Computed values

Rb2PdC2 (space group P-3m1) by HSE06@PBE -> computed band gap 2.45 eV [observed: optical gap 2.77 eV (at the absorption edge's inflection point, at an unstated temperature, by diffuse reflectance, on a powder)]
laitakarite (Bi4Se3), neutral Se on the Bi site (Se_Bi) (next to 3 Bi and 3 Se), 28-atom cell by PBE+D3(BJ) -> mean outward shift of the defect site's first shell of neighbours -0.001 Å, largest shift of a host atom 0.072 Å
Hf2Ni3Si4 (space group Cmce), (110) surface, 7.2 Å film by r²SCAN -> surface energy 2.04 J/m2
LiPd2Cu (space group Fm-3m) by LDA (remark: doubtful: it includes the strain energy of another functional's geometry) -> formation energy -0.24 eV/atom
Al4W (space group I4/m) by RPBE -> density of states within about 0.4 eV of the Fermi level 0.456 states/eV per atom
NbHfCN (space group R3m), W substitutional on Nb (W_Nb), 1 in 7 by GGA-PBE -> density of states within about 0.4 eV of the Fermi level 0.320 states/eV per atom
TiSeTe (space group R3m), free-standing 2D crystal, 5 layers by LDA -> computed band gap 0.00 eV
(001) rock salt hafnium carbide surface (space group Fm-3m), 11.6 Å film by GGA-PBE -> surface energy 1.73 J/m2 [observed: HfC (phase not stated): mean surface energy 2.13 J/m² (1723 K, multiphase equilibrium)]
bismuth selenochloride (BiSeCl) (space group Pnma), (001) surface, 15.0 Å film by HSE06@PBE -> ionization potential 6.37 eV
GeIn2Te4 (space group R3m), free-standing 2D crystal, 1 layer by rev-vdW-DF2 -> formation energy -0.16 eV/atom
CuZrSi2 (space group P4/nmm) by GGA-PBEsol -> density of states within about 0.4 eV of the Fermi level 0.345 states/eV per atom
W2MoS6 (space group Cm) by r2SCAN+D3(BJ) -> volume 17.9 Å³/atom
MoWP3As (space group Cm), Se substitutional on As (Se_As), 25% Se by GGA-PBE -> density of states within about 0.4 eV of the Fermi level 0.397 states/eV per atom
In2ScYN4 (space group P4/mmm), neutral N vacancy defect (Vac_N) (next to 2 In and 4 Y), 32-atom cell, from the pure elements by PET-OMAD-S (machine-learned potential) -> formation energy 2.15 eV
ZrHf2Mg (space group Pmm2), neutral Hf vacancy defect (Vac_Hf) (site 3 of 4), 24-atom cell, from the pure elements by GGA-PBEsol -> formation energy 2.52 eV
(110) Mo3W4 surface (space group I4/mmm), 6.7 Å film by EAM (force field) -> surface energy 2.41 J/m2
Mn12Si3Ge (space group Pm-3m) by r²SCAN -> density of states within about 0.4 eV of the Fermi level 0.637 states/eV per atom, spin polarisation near the Fermi level 30.21 %, largest spin moment on one atom 3.176 μB
CoPtNi (space group P3m1) by EAM (force field) (remark: without LO-TO splitting) -> highest zone-center phonon 278 cm-1
1T-TiSSe by rev-vdW-DF2 -> density of states within about 0.2 eV of the Fermi level 0.233 states/eV per atom, mean Fermi velocity 3.508 10⁵ m/s
A15 GaMo3, Al substitutional on Ga (Al_Ga), 1 in 8 by PET-MAD-S 1.6 (machine-learned potential) -> substitution energy -0.33 eV
lanthanum yttrium oxide (LaYO3) (space group P3m1), Ca substitutional on Y (Ca_Y), 25% Ca by GGA-PBEsol -> lattice constant a 3.803 Å, lattice constant c 5.891 Å, mean distance from the doped site to its 4 nearest neighbours 2.295 Å, change in volume per atom 0.816 %
(11-20) AsP surface (space group R3m), 12.7 Å film by GGA-PBEsol -> mean distance to the nearest neighbour 2.332 Å, distance between the film's outermost nuclei 10.76 Å, shortest distance between two atoms 2.267 Å
(010) beta-tungsten diphosphide surface, 22.2 Å film by LDA -> mean distance to the nearest neighbour 2.264 Å, distance between the film's outermost nuclei 21.21 Å, shortest distance between two atoms 2.141 Å
Al2LaCeSi2 (space group Imm2) by PET-OMat-S (machine-learned potential) -> shear modulus (Hill average) 51.70 GPa, Young's modulus (Hill average) 126.6 GPa, Poisson's ratio (Hill average) 0.224, longitudinal speed of sound in a polycrystal 5.475 km/s, transverse speed of sound in a polycrystal 3.265 km/s, elastic Debye temperature 382.8 K
In3AlO6 (space group R3) by PBE+D3(BJ) (remark: doubtful: it includes the strain energy of another functional's geometry) -> formation energy -1.91 eV/atom
Y3C2I (space group P-3m1), P substitutional on C (P_C), 1 in 8 by r²SCAN -> substitution energy -2.04 eV
(0001) Ga3Pt2 surface (space group P-3m1), 5.2 Å film by optB88-vdW (remark: doubtful: it includes the strain energy of another functional's geometry) -> surface energy 1.01 J/m2
Ga4P2AsSb (space group R3m) by PBE+D3 (remark: doubtful: it includes the strain energy of another functional's geometry) -> formation energy -0.31 eV/atom
2H-aluminum nitride, neutral Al vacancy defect (Vac_Al), under +2.4% of biaxial strain in the (0001) plane, 48-atom cell by PBE+D3 -> net spin moment of the cell 3 μB, largest spin moment on one atom 0.702 μB
AlGaNAs (space group R3m) by PW91 -> density of states within about 0.2 eV of the Fermi level 0.151 states/eV per atom, mean Fermi velocity 4.766 10⁵ m/s
GaIn4Te5 (space group R-3m), Br substitutional on Te (Br_Te) (site 2 of 3), 20% Br by GGA-PBE -> density of states within about 0.4 eV of the Fermi level 0.347 states/eV per atom
Hg2Cd2TeSe3 (space group P3m1) by Stillinger-Weber (force field) -> shear modulus (Hill average) 22.28 GPa, Young's modulus (Hill average) 58.17 GPa, elastic constant C11 81.28 GPa, elastic constant C12 35.98 GPa, elastic constant C13 32.29 GPa, elastic constant C33 84.88 GPa